crystal & symmetry & system & experimental value & functional & atomic volume [Å³/atom] \\
\hline
cubic TiPtSi & F-43m & biaxially strained by -0.5% in the (001) plane & - & DFT (PBEsol) & 16.5 \\
BeZn4Se3Te2 & Imm2 & -0.5% uniaxial strain along [010] & - & PET-OMat-S (machine-learned potential) & 24.5 \\
cubic Cu2In & Fd-3m & - & - & DFT (LDA) & 13.9 \\
rhombohedral Ag4SrAs2 & R-3m & - & - & DFT (PBEsol) & 20.1 \\
monoclinic Hf3TiO8 & C2/m & biaxially strained by -1.6% in the (001) plane & - & DFT (r2SCAN) & 11.8 \\
monoclinic N3SO2F & Cc & - & - & PET-OMAD-S+D3(BJ) (machine-learned potential) & 14.4 \\
2H-Ag & - & - & volume 17.81 Å³/atom (diffraction) & DFT (PBEsol) & 16.7 \\
hexagonal Ag2Cu3In & P-62m & - & - & DFT (r2SCAN) & 15.1 \\
rhombohedral AlSiS & R-3m & biaxially strained by +1.5% in the (0001) plane & - & r²SCAN+rVV10 & 21.8 \\
rhombohedral PbLa2SnO6 & R3 & - & - & DFT (r2SCAN) & 16.2 \\
orthorhombic WMoRuPt & Ama2 & - & - & DFT (r2SCAN) & 15.1 \\
tetragonal NiRhAl2 & P4/mmm & - & - & hybrid DFT (HSE06) & 12.6 \\
tetragonal As2O2Te & I4/mmm & - & - & rMS-RPBEl & 15.8 \\
orthorhombic TiS2 & Pca21 & - & TiS2 (C2/m): volume 39.12 Å³/atom (diffraction) & DFT (PBEsol) & 16.7 \\
monoclinic PS & C2/c & 3 GPa & PS (C2/c) at ambient pressure: volume 23.57 Å³/atom (diffraction) & r²SCAN+D3(BJ) & 20.0 \\
orthorhombic Ti2CoRuPt2Al2 & C222 & - & - & hybrid DFT (HSE06) & 14.1 \\